1. LiNbBr3 (P63/mmc): r2SCAN meta-GGA C11 35.24 GPa, C12 30.80 GPa, C13 10.43 GPa, C33 48.09 GPa, C44 -1.48 GPa
2. rhombohedral Pb3ZnS4 (R-3m, rhombohedral): PET-OMat-S (machine-learned potential) C11 42.76 GPa, C12 76.45 GPa, C13 45.00 GPa, C33 90.49 GPa, C44 18.18 GPa
3. tetragonal InAsAl2N4 (P-42m, tetragonal): DFT (PBEsol) (remark: doubtful: the cell is unstable against strain in DFT) C11 200.5 GPa, C12 125.1 GPa, C13 128.6 GPa, C33 224.3 GPa, C44 -186.2 GPa
4. rhombohedral KBiTe2 (R-3m, rhombohedral): PW91 C11 51.56 GPa
5. tetragonal Ni (I4/mmm, tetragonal): DFT (PBEsol) (remark: doubtful: the cell is unstable against strain in DFT) C11 187.7 GPa, C12 276.1 GPa, C13 183.3 GPa, C33 334.0 GPa, C44 152.3 GPa
6. cubic TiGe (F-43m, cubic): SevenNet-l3i5 (machine-learned potential) (remark: doubtful: the cell is unstable against strain in DFT) C11 38.59 GPa, C12 35.57 GPa, C44 -1.07 GPa
7. hexagonal ordered Pd2Ge0.5Si0.5 (P-6m2, hexagonal): PET-OMat-S (machine-learned potential) C11 199.4 GPa, C12 217.9 GPa, C13 120.6 GPa, C33 176.4 GPa, C44 45.11 GPa
8. rutile SnO2: PET-OMat-S (machine-learned potential) C11 53.77 GPa, C12 293.4 GPa, C13 126.8 GPa, C33 370.6 GPa, C44 85.83 GPa [measured: C11 261.7 GPa (cassiterite (rutile structure), 298 K), C12 177.2 GPa (cassiterite (rutile structure), 298 K), C13 155.5 GPa (single crystal), C33 449.6 GPa (cassiterite (rutile structure), 298 K), C44 103.1 GPa (single crystal, 300 K)]
9. tetragonal Ni5Zn4Sn (P4/mmm, tetragonal): PET-OMat-S (machine-learned potential) C11 143.1 GPa, C12 148.2 GPa, C13 119.9 GPa, C33 182.3 GPa, C44 63.34 GPa
10. rhombohedral RuCoNi2 (R3m, rhombohedral): MACE-MPA-0 (machine-learned potential) C11 382.4 GPa, C12 181.5 GPa, C13 113.0 GPa, C33 458.9 GPa, C44 35.52 GPa
11. cubic Au2PdSn (Fm-3m, cubic): MACE-MPA-0 (machine-learned potential) C11 91.32 GPa, C12 114.7 GPa, C44 35.90 GPa
12. cubic RuSi2 (Fm-3m, cubic): PET-MAD-S 1.6 (machine-learned potential) (remark: doubtful: the cell is unstable against strain in DFT) C11 137.1 GPa, C12 142.1 GPa, C44 -32.79 GPa
13. YbIn2Sb2 (P-3m1): DFT (PBEsol) (remark: doubtful: the cell is unstable against strain in DFT) C11 47.73 GPa, C12 28.46 GPa, C13 30.69 GPa, C33 47.92 GPa, C44 -70.56 GPa
14. tetragonal TiO2 (P42/nmc, tetragonal): WC (remark: doubtful: the cell is unstable against strain in DFT) C11 302.1 GPa, C12 330.2 GPa, C13 71.46 GPa, C33 207.3 GPa, C44 -158.4 GPa
15. InAlSe3 (P63/mmc): SevenNet-0 (machine-learned potential) C11 58.61 GPa, C12 68.69 GPa, C13 43.49 GPa, C33 104.1 GPa, C44 19.32 GPa
16. trigonal Mo2CuCo (P3m1, trigonal): MACE-MPA-0 (machine-learned potential) C11 18.10 GPa, C12 379.1 GPa, C13 113.0 GPa, C33 273.2 GPa, C44 -683.8 GPa
17. tetragonal La2NiTiO6 (P4/mmm, tetragonal): PET-OMat-S (machine-learned potential) C11 328.6 GPa, C12 92.30 GPa, C13 100.7 GPa, C33 282.1 GPa, C44 -41.23 GPa
18. In2NSb (P-4m2): DFT (PBEsol) C11 33.71 GPa, C12 102.4 GPa, C13 68.84 GPa, C33 70.53 GPa, C44 12.00 GPa
19. hexagonal Ag2P (P6/mmm, hexagonal): PBE+D3(BJ) (remark: doubtful: the cell is unstable against strain in DFT) C11 117.7 GPa, C12 135.7 GPa, C13 48.51 GPa, C33 207.0 GPa, C44 -10.29 GPa
20. hexagonal SnC6 (P6/mmm, hexagonal): PET-OMat-S (machine-learned potential) (remark: doubtful: it relaxed to a cell whose proportions differ from the given one's by over 8%) C11 519.4 GPa, C12 113.2 GPa, C13 -63.12 GPa, C33 219.4 GPa, C44 -0.01 GPa
21. cubic Cs2CuAlBr6 (Fm-3m, cubic): PET-OMAD-S (machine-learned potential) C11 17.30 GPa, C12 42.41 GPa, C44 19.59 GPa
22. L12 Pt3Fe: DFT (PBE) (remark: not the ground state) C11 307.3 GPa, C12 192.9 GPa, C44 117.2 GPa, Poisson's ratio (Hill) 0.331, longitudinal sound velocity vl (polycrystalline) 4.429 km/s, S-wave velocity of the polycrystalline material 2.225 km/s
23. hexagonal AgLi2CuS2 (P-6m2, hexagonal): SevenNet-0 (machine-learned potential) C11 36.23 GPa, C12 173.9 GPa, C13 24.16 GPa, C33 42.72 GPa, C44 3.91 GPa
24. CdSn3Te4 (P-43m): DFT (PBEsol) (remark: doubtful: the cell is unstable against strain in DFT) C11 29.74 GPa, C12 30.08 GPa, C44 -15.29 GPa
25. tetragonal LiBiO2 (P4mm, tetragonal): PBE+D3(BJ) (remark: doubtful: the cell is unstable against strain in DFT) C11 114.9 GPa, C12 124.0 GPa, C13 13.44 GPa, C33 50.73 GPa, C44 7.62 GPa
26. rhombohedral ordered K0.5Li0.5TaO3 (R3, rhombohedral): DFT (PBEsol) (remark: doubtful: the cell is unstable against strain in DFT) C11 166.3 GPa, C12 10.20 GPa, C13 33.05 GPa, C33 215.7 GPa, C44 -137.1 GPa
27. cubic Ge2Si (Fm-3m, cubic): SevenNet-l3i5 (machine-learned potential) C11 63.77 GPa, C12 72.87 GPa, C44 -47.59 GPa
28. tetragonal PtCuAl (I4mm, tetragonal): PET-OMat-S (machine-learned potential) C11 136.8 GPa, C12 183.3 GPa, C13 145.9 GPa, C33 215.7 GPa, C44 84.83 GPa
29. rhombohedral AgCu3Pd2Sn2 (R3m, rhombohedral): MACE-MPA-0 (machine-learned potential) C11 159.6 GPa, C12 98.50 GPa, C13 76.39 GPa, C33 164.9 GPa, C44 10.75 GPa
30. rhombohedral Zn6AlSn (R-3m, rhombohedral): PET-OMAD-S (machine-learned potential) C11 91.04 GPa, C12 80.50 GPa, C13 44.36 GPa, C33 87.15 GPa, C44 5.16 GPa
31. trigonal ordered AgCl0.5I0.5 (P3m1, trigonal): PET-MAD-S 1.6 (machine-learned potential) C11 35.65 GPa, C12 30.29 GPa, C13 25.20 GPa, C33 34.49 GPa, C44 0.55 GPa
32. tetragonal W2CoNi (P4/mmm, tetragonal): MACE-MPA-0 (machine-learned potential) (remark: not the ground state) C11 240.4 GPa, C12 368.8 GPa, C13 184.7 GPa, C33 452.9 GPa, C44 90.08 GPa